HSEsol run on Y₈FeGa₂(110) in C2/m, film 9.5 angstroms in thickness finished: theoretical band-gap energy = 0.0 eV
HSE06 run on GaBi in P2/m finished: theoretical band-gap energy = 0.0 eV
PBEsol+DMFT run on Cr₂O₃(010) in Immm, film 7.7 angstroms in thickness (remark: not the ground state) finished: theoretical band-gap energy = 2.0 eV [experiment: bulk Cr2O3 (R-3c): band gap = 3.4 eV]
PBEsol run on Ir₈In in I4/mmm finished: theoretical band-gap energy = 0.0 eV
r2SCAN run on perovskite SrIrO₃(001), film 5.5 angstroms in thickness finished: theoretical band-gap energy = 0.0 eV [experiment: bulk SrIrO3 (Pnma): band gap = 0 eV (a metal, no gap)]
LDA run on MoRuGe₄(100) in P2₁/m, film 18.9 angstroms in thickness finished: theoretical band-gap energy = 0.0 eV
r2SCAN+D4 run on K₄InBr₅(001) in I4/m, film 6.5 angstroms in thickness finished: theoretical band-gap energy = 4.3 eV
LDA run on HfZrO₄ in I4₁/amd finished: theoretical band-gap energy = 3.4 eV
LDA run on K₂Cd₂STe₂ in C2/m finished: theoretical band-gap energy = 1.3 eV
HISS run on CaBi₂F₈, (100)-cut slab, around 8 Å in thickness, indices relative to the ordered structure's axes, outermost F exchanged for H finished: theoretical band-gap energy = 4.4 eV
HSEsol run on NbNi₈, (100)-cut slab, t_film ≈ 11 Å, surface ∥ parent {110}_cubic, outermost Ni → Co finished: theoretical band-gap energy = 0.0 eV
PBEsol run on Ca₂IrRh₃ in R-3m finished: theoretical band-gap energy = 0.0 eV